Q: What does rSCAN give for a freestanding sheet of rhombohedral GeSe [R3m] (layer count 5) (remark: doubtful)?
A: The work function is 5.25 eV.
Experimentally, GeSe (Pnma) has a work function of 5.27 eV (photoemission).